* monoclinic Hf1 Sb1 Se6 Si1 [C2/m]: r²SCAN+rVV10 density ρ 5.47 g/cm3, energy relative to competing phases 53 meV/atom, cohesive energy of the solid 4.10 eV per atom
* triclinic C10 Cr3 Li4 Na1 O36 Sc6 [P1]: HSE06 computed minimum direct band gap 4.54 eV
* K5BaNb6O18 [Immm]: r²SCAN+DMFT at 600 K magnetic-ion character at the poorer band edge in DMFT, set to 0 if gapless or if a wide band determines the gap 0.00 %
* Cr23C6-type Ni23B6, double counting: fixed, bands: pbesol, kelvin: 600: PBEsol+DMFT at 600 K with a fixed double counting magnetic-ion character at the poorer band edge in DMFT, set to 0 if gapless or if a wide band determines the gap 0.00 %
* monoclinic Bi12 Ni1 O20 [C2]: r²SCAN+U volume per atom 16.0 Å3/atom
* triclinic Ag2 Cu1 O4 Se1 [P-1]: r²SCAN+rVV10 volume per atom 13.3 Å3/atom
* MnTi2F9 [P-3m1]: r²SCAN G-modulus 37 GPa, Young's modulus 97 GPa
* tetragonal C1 Mn3 Ti1 [P4/nmm]: r²SCAN E_form -0.36 eV per atom
* orthorhombic O1 S4 Sn1 Sr3 [Pnma]: r²SCAN volume per atom 26.1 Å3/atom
* rhombohedral As2 Ni3 O8 [R-3m]: r²SCAN+U V_avg (vs. Li, lower cutoff 1.5 V) 2.70 V, specific capacity for lithium down to 1.5 V 354 mAh/g, volume change on Li uptake down to 1.5 V 45 %, maximum relative contribution of nickel reduction to the capacity 100 %
* monoclinic Ge1 Ir5 Mo4 [P2/m], ISPIN = 1: r²SCAN density ρ 16.05 g/cm3, cohesive energy of the solid 6.47 eV per atom, D(E_F) 0.559 per eV per atom
* Ni2ZrO5 [Pbam]: r²SCAN+U highest magnetic moment on any atom 1.60 Bohr magnetons, magnetization 0.00 T, energy of the lowest non-ferromagnetic order relative to the ferromagnetic state -1 meV per magnetic atom
* VO [Pmmn]: HSEsol computed minimum direct band gap 3.30 eV, density ρ 5.85 g/cm3, energy relative to competing phases -55 meV/atom [experiment: VO (cubic, defect NaCl type, Fm-3m): density 5.76 g/cm³]
* Nb5VS8 [Pbam]: r²SCAN E_form -1.31 eV per atom
* Sc2HfN [C2221]: r²SCAN computed band-gap energy 0.00 eV
* CaMg4Te5 [P63/mmc]: HSE06 computed band-gap energy 2.00 eV
* K2Na3B3 [P-3m1]: r²SCAN magnetic moment per atom 0.00 Bohr magnetons per atom
* tetragonal F4 Li1 Mn1 [I41md]: r²SCAN+U G-modulus 27 GPa, Young's modulus 70 GPa
* monoclinic ordered NiSe0.5S0.5 [P21/m]: r²SCAN+rVV10 highest magnetic moment on any atom 0.81 Bohr magnetons, magnetization 0.00 T, absolute DOS spin polarization at E_F 0.00 %, energy of the lowest non-ferromagnetic order relative to the ferromagnetic state -13 meV per magnetic atom
* cubic K8 Nb3 O24 Ru4 Sb1 [Pm-3m]: r²SCAN highest magnetic moment on any atom 1.42 Bohr magnetons, magnetization 0.00 T, energy of the lowest non-ferromagnetic order relative to the ferromagnetic state -132 meV per magnetic atom
* tetragonal Hf1 Ta2 [I4/mmm]: r²SCAN density ρ 15.37 g/cm3, cohesive energy of the solid 7.33 eV per atom, D(E_F) 1.217 per eV per atom
* tetragonal Ni3 P1 [P42/n]: r²SCAN+rVV10 density ρ 8.13 g/cm3, cohesive energy of the solid 5.00 eV per atom, D(E_F) 0.559 per eV per atom [experiment: Ni3 P1 (I-4): density 7.833 g/cm³ (x-ray)]
* andalusite (Al2SiO5): r²SCAN+rVV10 volume per atom 10.6 Å3/atom [experiment: volume 10.69 Å³/atom (diffraction)]
* cubic Ge1 Ni2 V3 [Fd-3m]: r²SCAN volume per atom 12.9 Å3/atom
* rhombohedral Cu2 O3 [R-3c]: r²SCAN+U bulk modulus B_0 204 GPa
* trigonal Cu1 Si2 [P-3m1]: r²SCAN volume per atom 16.5 Å3/atom
* orthorhombic Fe1 O3 Rh1 [Pna21]: r²SCAN+U magnetic moment per atom 0.00 Bohr magnetons per atom
* cubic Cu3 Ga1 Mg2 O8 [P4332]: r²SCAN computed band-gap energy 0.95 eV
* monoclinic Cr2 Mg1 Te5 Zr1 [C2/m]: r²SCAN+rVV10 density ρ 6.12 g/cm3, energy relative to competing phases 36 meV/atom, cohesive energy of the solid 3.81 eV per atom, D(E_F) 0.31 per eV per atom
* monoclinic Al2 Bi1 Rh2 [P21/m]: r²SCAN+rVV10 magnetic moment per atom 0.00 Bohr magnetons per atom
* rhombohedral Bi1 Cr1 Ti5 V1 [R3m]: PBEsol G-modulus 46 GPa, Young's modulus 123 GPa
* MgNi4S5 [Amm2], no spin: r²SCAN+rVV10 E_form -0.65 eV per atom